With AM05, we obtain for full-Heusler Rh₂LiSi a cell volume per atom of 11.7 Å^3/atom.
With mBEEF, we obtain for MgLi₂GeTe₄ (space group I4̄, no. 82) a cell volume per atom of 31.4 Å^3/atom.
With optPBE-vdW, we obtain for Zr3Cu3SiGe2 (space group P-62m) a cell volume per atom of 16.4 Å^3/atom.
Calculations on SeO2 (space group P212121) with r2SCAN+rVV10 yield a cell volume per atom of 14.3 Å^3/atom. Experimentally, SeO2 (P42/mbc) has a volume of 14.75 Å³/atom (286 K, diffraction).